First-principles data

| Formula | Symmetry | Functional | Remark | net magnetization [μB/atom] | expt. |
|---|---|---|---|---|---|
| La$_{3}$NTe | Pnma | r²SCAN+rVV10 | - | 0.00 | - |
| Ag | C2/m | r²SCAN+rVV10 | - | 0.00 | - |
| Rh5InAs2 | Pbam | r²SCAN+rVV10 | - | 0.00 | - |
| Pr$_{2}$Co$_{3}$Ge$_{5}$ | Ibam | r²SCAN | 4f moments left out; the magnetic order is undecided | 0.09 | saturation moment per atom 0.366 μB (single crystal, along c, 1.8 K, magnetization up to 7 T) |
| Sr$_{3}$SnS$_{4}$ | I$\bar{4}$3m | r²SCAN | - | 0.00 | - |
| KTl$_{2}$In$_{3}$Se$_{6}$ | C2/m | r²SCAN+rVV10 | - | 0.00 | - |
| CsIn$_{2}$Te$_{4}$ | P$\bar{1}$ | r²SCAN+rVV10 | - | 0.00 | - |
| AgF | P6$_{3}$/mmc | r²SCAN+rVV10 | - | 0.00 | - |